Computed values

Compound, Symmetry, System, Functional, Remark, Result, experimental value
alpha-quartz BeF2, #152, -, HSE06@PBE, -, calculated band gap 10.9 eV, -
(001)-oriented MoSi2-type Hf2Cu surface, #139, film thickness 5.6 Å, WC, doubtful: it includes the strain energy of another functional's geometry, γ_surf 2.6 J m⁻², -
ordered Ga1.5Al0.5O3, #146, "point defect Ga(Al) (q = 0), 40-atom supercell, referenced to the pure elements", PBEsol, -, formation energy E_f 3.0 eV, -
TlInS2, #23, -, vdW-DF, -, largest normal-mode wavenumber at the simulation cell's Brillouin-zone center 286.1 cm⁻¹, -
(110)-oriented Nb3Mo4 surface, #12, film thickness 9.2 Å, PBE, -, electron work function 3.7 eV, -
InS, -, two-dimensional crystal, HSE06@PBE, -, calculated band gap 2.8 eV, -
ordered Si1.5Ge1.5N4, #5, -, PBEsol, -, G_Hill 121.2 GPa; E_VRH 309.0 GPa; largest normal-mode wavenumber at the simulation cell's Brillouin-zone center 911.2 cm⁻¹; enthalpy of mixing ΔH_mix from the I-43d end members Ge3N4 and Si3N4 1.131 meV/atom, -
(100)-oriented PdNiSi2 surface, #31, film thickness 8.5 Å, MACE-MPA-0 (machine-learned potential), -, γ_surf 1.5 J m⁻², -
Ni2CuZn3, #123, -, PBEsol, -, length of lattice vector a 2.676 Å; c lattice constant 9.895 Å; density 8.837 g/cm³; nearest-neighbor distance averaged over all atoms 2.496 Å; shortest nearest-neighbor distance 2.482 Å, -
PbSiGe2, #115, "point defect Ga(Pb), Ga doping level: 12.5%", PBE, doubtful, density of states N(E) averaged over approximately EF ± 0.4 eV 0.161 states/eV per atom, -
Tl2VCS, #187, -, LDA, doubtful, density of states N(E) averaged over approximately EF ± 0.2 eV 0.682 states/eV per atom; highest spin magnetic moment among all atomic sites 0.000 μ_B; spin polarisation in the vicinity of the Fermi level 47.27 %, -
IrBr3, #12, -, r²SCAN+D3(BJ), -, volume per atom 26 Å3/atom, volume = 25.96 Å³/atom (diffraction)
SrAgSF, P4/nmm, -, PBEsol+D3(BJ), -, calculated smallest direct gap 1.157 eV, -
Fe4Ni, I4/m, -, EAM (force field), -, lowest optical phonon frequency at Γ (imaginary shown as negative) 178.8 cm⁻¹, -
Ca3LaIn4, #119, -, PBEsol, -, volume per atom 28 Å3/atom, -
ordered InSb0.75As0.25, #215, "point defect As(i) (q = 0), periodic cell with 32 atoms", PBE, -, largest displacement of a host atom 1.353 Å, -
ordered Ta0.5Nb0.5C, #187, -, PET-OMat-S (machine-learned potential), -, C44 104.6 GPa, -
ZrSn3Se8, #164, "two-dimensional crystal, 2 layers thick", LAK, doubtful: the result may have an error that comes from the set-up or the analysis, electron effective mass 0.34 m0, -
wurtzite GaP, -, "point defect P(Ga) (q = 0), Ga-rich environment, 36 atoms per supercell", PET-OMat-S (machine-learned potential), -, formation energy E_f 3.4 eV, -
(11-20)-oriented InAlAsSb surface, #160, film thickness 4.4 Å, HSE03, -, ionization energy 5.5 eV, -
Ba2TaSnO6, #123, "point defect K(Ba), K doping level: 12.5%", r²SCAN, doubtful, density of states N(E) averaged over approximately EF ± 0.4 eV 0.121 states/eV per atom, -
Ti2NCl, P-6m2, -, PBE, -, lowest optical phonon frequency at Γ (imaginary shown as negative) 200.8 cm⁻¹, -
Ge, #164, "point defect Ge(i) (q = 0), in-plane strain: +1.5% biaxial, plane: (0001), cell size: 36 atoms, μi = μi(pure element)", Tersoff (force field), -, formation energy E_f 3.7 eV, -
(0001)-oriented Ag3AuS2 surface, #155, film thickness 11.0 Å, HSE06@PBE, -, electron affinity 4.5 eV, -
LaYSc2O6, Cm, -, SevenNet-l3i5 (machine-learned potential), -, volume per atom 14 Å3/atom, -
(11-20)-oriented ordered Hf0.5Zr0.5C surface, #166, film thickness 4.9 Å, PBE, -, density of states N(E) averaged over approximately EF ± 0.2 eV 0.466 states/eV per atom, -
(11-20)-oriented GeSnSSe surface, #160, film thickness 6.0 Å, LDA, -, ionization energy 4.7 eV, -
LaIrSi3, I4mm, "(100) surface, 6.4 Å film", r²SCAN+rVV10, -, electron work function 4.1 eV, -
(100)-oriented tetragonal SrHfO3 surface, #140, film thickness 11.6 Å, PBEsol, -, electron affinity 1.9 eV, -
Y2Te5, #11, "point defect P(Te) (site 4 of 5), 1/20 substitution", SevenNet-0 (machine-learned potential), doubtful: it includes the strain energy of another functional's geometry, ΔE_sub 1.5 eV, -
Pb3Sn3S5Se, #8, "point defect V(S) (q = 0) (site 1 of 5), periodic cell with 36 atoms", PBEsol, -, average outward relaxation of the first-neighbor shell around the defect -0.098 Å; largest displacement of a host atom 0.187 Å, -
W2AuAl5, #123, "point defect Li(Au), 1/4 substitution", PBE, -, length of lattice vector a 3.865 Å; c lattice constant 8.289 Å; avg. dopant–NN distance (12 neighbors) 2.729 Å; relative change in volume per atom -1.549 %, -